Computed values

| formula | symmetry | case | measured | theory | remark | result |
|---|---|---|---|---|---|---|
| monoclinic ZrSiN2O | Cc | - | - | SevenNet-l3i5 (machine-learned potential) | - | bulk modulus B 139 GPa |
| ZrSSe | - | 2D sheet, in-plane ε_xx = ε_yy = +0.8% | - | vdW-DF-C09 | - | hole eff. mass (directional harmonic avg.) 0.200 m₀; strain energy 1.460 meV/atom; average in-plane stress σ_2D (+ tensile, − compressive) 0.722 N/m |
| CsCl-type AuMg | - | +2.4% [001] uniaxial strain | unstrained AuMg (Pm-3m): volume 17.31 Å³/atom (diffraction) | revPBE+D3(BJ) | - | cell volume per atom 16.7 Å³/atom |
| NbZrS2Te2 | - | 2D sheet, in-plane ε_xx = ε_yy = -2.4% | - | MACE-MPA-0 (machine-learned potential) | - | strain energy 10.56 meV/atom; average in-plane stress σ_2D (+ tensile, − compressive) -1.985 N/m |
| SnGe2S3 | P3m1 | - | - | DFT-LDA | - | cell volume per atom 20.3 Å³/atom |
| W2Ta | P-3m1 | - | - | PET-OMat-S (machine-learned potential) | without LO-TO splitting | maximum zone-center phonon frequency (no LO-TO splitting) 183 1/cm |
| trigonal lithium platinum chromium fluoride (LiPtCrF6) | P-31c | - | - | PBE+U | - | max. atomic spin moment m_s 2.860 μ_B |
| cubic Cs3Sb | - | -2% [110] uniaxial strain | - | GGA-PBE | - | cell volume per atom 50.4 Å³/atom |
| trigonal ordered Mg0.5Zn0.5O | P3m1 | P3m1 chemical order, 50% hetero-pairs | - | GGA-PBE | - | total energy minus that of the P3m1 configuration in which 33% of pairs are unlike -2.752 meV/atom |
| WC-type NbN | P-6m2 | -1% biaxial strain in the (0001) plane | unstrained NbN (P-6m2): volume 10.44 Å³/atom (diffraction) | GGA-PBEsol | - | cell volume per atom 10.5 Å³/atom |
| cubic CoPt intermetallic | Pm-3m | - | CoPt (P4/mmm): volume 13.34 Å³/atom (diffraction) | EAM (force field) | - | cell volume per atom 12.4 Å³/atom |
| hexagonal molybdenum carbide (MoC) | P63/mmc | fixed MoN cell | - | GGA-PBE | - | average distance from each atom to its closest neighbor 2.179 angstrom; average of the 6 shortest interatomic distances from the C site 2.180 angstrom |
| monoclinic FePS3 | C2/m | (001) in-plane biaxial strain of +0.75% | - | DFT-LDA | - | net spin moment 0.80 μB/atom |
| monoclinic hafnium titanium tungsten silicide (HfTiW2Si4) | Pm | - | - | r²SCAN | - | cell volume per atom 14.8 Å³/atom |
| tetragonal yttrium tantalum oxide (YTaO4) | P-4m2 | - | YTaO4 (M' monoclinic, P2/c): formation enthalpy -2067 kJ/mol (powder, 298 K, oxide melt solution calorimetry with literature oxide enthalpies) | GGA-PBE | doubtful: it includes the strain energy of another functional's geometry | formation energy per atom -3.07 eV atom⁻¹ |
| Li3VO4 | Pmn21 | -0.75% biaxial strain in the (001) plane | unstrained Li3VO4 (Pmn21): optical gap 3.87 eV (single crystal, UV-visible transmission edge) | GGA-PBEsol | - | calculated band gap E_g 4.02 eV |